First-principles data

Cs2NaCl3 [P-3m1], neutral Cl vacancy (3-fold site), 24-atom supercell, referenced to the pure elements by MACE-MPA-0 (machine-learned potential) -> formation enthalpy 3.82 eV
WMoSTe3 [Pmc21], sheet, 1 layer by PBEsol (remark: doubtful) -> IP 4.70 eV
carborundum (SiC) [P3m1], (11-20) slab, 6.2 Å thin film by PET-MAD-S 1.6 (machine-learned potential) -> E_surf 2.83 J/m^2 [lab value: SiC (hexagonal, P63mc): mean surface energy 3 J/m²]
Si5C3 [P-43m] by LDA -> bulk modulus 170 GPa
SnGe2Se3 [P3m1], (11-20) slab, 4.0 Å thin film by PBEsol -> mean NN distance 2.596 Å, geometric slab thickness excluding atomic radii 2.239 Å, minimum distance between any two atoms 2.563 Å
ordered AlSb0.8As0.2 [I-4] by MACE-MPA-0 (machine-learned potential) -> V/N 28.4 Å³ per atom
B2 PdCu [Pm-3m] by LDA -> V/N 12.5 Å³ per atom [lab value: volume 13.34 Å³/atom (diffraction)]
Sc3CoC4 [Immm], (010) surface, 4.3 Å film by PBE (remark: doubtful: it includes the strain energy of another functional's geometry) -> E_surf 2.06 J/m^2
H6AlO4Cl [C2/c], S substituting for Cl, 1 in 4 by MACE-MPA-0 (machine-learned potential) -> energy of substitution 2.68 eV
FeNiB2 [Pmn21], (100) surface, 7.7 Å film by PBE (remark: doubtful) -> electron work function 5.20 eV
CaF2-type cobalt disilicide, neutral Co vacancy, 24-atom simulation cell, Co-rich chemical potentials by WC (remark: doubtful: it includes the strain energy of another functional's geometry) -> formation enthalpy 2.70 eV
Heusler LaAg2In by PBEsol -> calculated bandgap 0.00 eV